DFT results

At the r²SCAN level, RbScS2 (space group P63/mmc) shows a mh* (harmonic average over directions) of 0.616 mₑ.
According to GGA-PBEsol, Nb3Mo3Ni2 (space group P4mm) (remark: without LO-TO splitting) has a top zone-centre optical mode of 263 1/cm.
At the r²SCAN level, Cd3Mg2Se3TeS (space group Cm) shows a mh* (harmonic average over directions) of 0.528 mₑ.
According to PET-MAD-S 1.6+D3(BJ) (machine-learned potential), Bi2SSb2Te5 (space group #10) has a ΔEf of -0.24 eV per atom.
According to r²SCAN, Co2Pt5Ru3Si5 (space group R3m) has a ΔEf of 0.01 eV per atom.
According to r²SCAN, SrRuO3 (space group I4/mcm) (+2.4% biaxial strain in the (100) plane, other dimensions held) has a calculated VBM–CBM gap of 0.00 eV. As measured, unstrained SrRuO3 (phase not stated) has a band gap of 0 eV (metallic, no gap).
At the v2-sregTM level, AsMnPd5 (space group #123) ((001) plane strained biaxially by -1%) (remark: not the ground state) shows a net magnetization of 0.00 Bohr magnetons per atom.
At the r²SCAN level, I4K3Rb (space group #65) shows a B0 of 12 GPa.
At the HSE level, rock-salt tin monotelluride (space group #225) (-0.8% [001] uniaxial strain) shows a calculated smallest direct gap of 0.195 eV, a strain energy per atom of 0.842 meV per atom and a uniaxial stress (tension positive) of -1.089 GPa. As measured, unstrained SnTe (NaCl type, Fm-3m) has a band gap of 0.3 eV.
At the r2SCAN+rVV10 level, BeMg5NiO8 (space group #71) shows a volume per atom of 9.1 Å^3/atom.
At the GGA-PBEsol level, ScTiSnN (space group P-3m1) shows a calculated VBM–CBM gap of 0.00 eV.
At the GAM level, Co6FeNi2 (space group #71) (remark: doubtful: it includes the strain energy of another functional's geometry) shows a ΔEf of 0.02 eV per atom.
According to SevenNet-l3i5 (machine-learned potential), Bi6O12Te (space group #148) (remark: without LO-TO splitting) has a top zone-centre optical mode of 629 1/cm.
According to PET-MAD-S 1.6 (machine-learned potential), B2In3Sb5 (space group #12) has a minimum optical phonon frequency ω_min at the Γ point (imaginary modes negative) of -47.90 1/cm.
According to r2SCAN-L, WC (space group P4/nmm) has a ΔEf of 0.22 eV per atom. In experiments on WC (P-6m2), the formation enthalpy is -38.07 kJ/mol (298 K).
At the rVV10 level, SbSiTe2Ti2 (space group #115) shows a ΔEf of -0.36 eV per atom.
According to r2SCAN-L, C6H9N3S2 (space group #4) ((001) plane strained biaxially by -2.4%) has a calculated VBM–CBM gap of 2.04 eV.
According to PBEsol+DMFT, AgCo2SbTe4 (space group #121) has a largest long-lived d-shell local moment in the paramagnetic state of 1.065 μB, a largest instantaneous d-electron local moment of 1.718 μB and a quasiparticle mass renormalisation of 2.425.
According to PBEsol+SOC, WCl3 (space group Pm-3m) (remark: doubtful: a missing or small moment may come from starting with too little spin, or none) has an electronic density of states near the Fermi level (within about 0.2 eV) of 0.926 states/eV per atom.
At the GGA-PBEsol level, IrRu7W2 (space group #156) shows a minimum optical phonon frequency ω_min at the Γ point (imaginary modes negative) of 47.15 1/cm.
At the HSE level, PSb2Y3 (space group #164) shows an elastic modulus C33 of 120.7 GPa, an elastic modulus C44 of 61.35 GPa, a ν_VRH of 0.234, a longitudinal sound speed in the polycrystalline material of 4.922 km s⁻¹, an aggregate shear-wave velocity VS of 2.902 km s⁻¹ and a ΘD (elastic) of 318.6 K.
At the rev-vdW-DF2 level, a sheet of Ga2GeSe4 (remark: doubtful) shows a work function of 5.44 eV.
According to PET-MAD-S 1.6 (machine-learned potential), TiU2 (space group #191) (remark: without LO-TO splitting) has a top zone-centre optical mode of 153 1/cm.
According to GGA-PBEsol, ScIn3S6 (space group R32) (R32 order with 50% unlike pairs) has a ΔEf of -0.89 eV per atom.
At the r²SCAN level, CdS4Sn3 (space group #221) (biaxially strained by -2.4% in the (001) plane, cell otherwise fixed) shows a ⟨dNN⟩ of 2.792 angstrom, a min. Sn–1NN distance of 2.792 angstrom and a maximum first-shell bond length around tin of 2.861 angstrom.
At the MS-PBEl level, pyrite-type iridium dioxide shows a volume per atom of 9.8 Å^3/atom. In the lab, IrO2 (P42/mnm) shows a volume of 10.68 Å³/atom (diffraction).
According to vdW-DF-C09, CoPt3Si4Y2 (space group #115) (remark: doubtful: it includes the strain energy of another functional's geometry) has a ΔEf of -1.04 eV per atom.
At the TASK level, CuNiPdPt (space group #216) shows a net magnetization of 0.37 Bohr magnetons per atom.
At the DFT-LDA level, Ag3Sr (space group #166) shows a ΔEf of -0.14 eV per atom.
At the OFR2 level, Au2CoInSn (space group #156) shows a net magnetization of 0.22 Bohr magnetons per atom.
At the rVV10 level, C7H5NO5 (space group P-1) (+0.8% biaxial strain in the (100) plane) shows a volume per atom of 9.7 Å^3/atom. When unstrained C7H5NO5 (P-1) is measured, the volume is 9.91 Å³/atom (120 K, diffraction).
At the HSE level, Sr4Se3 (space group R-3m) (remark: without LO-TO splitting) shows a top zone-centre optical mode of 179 1/cm.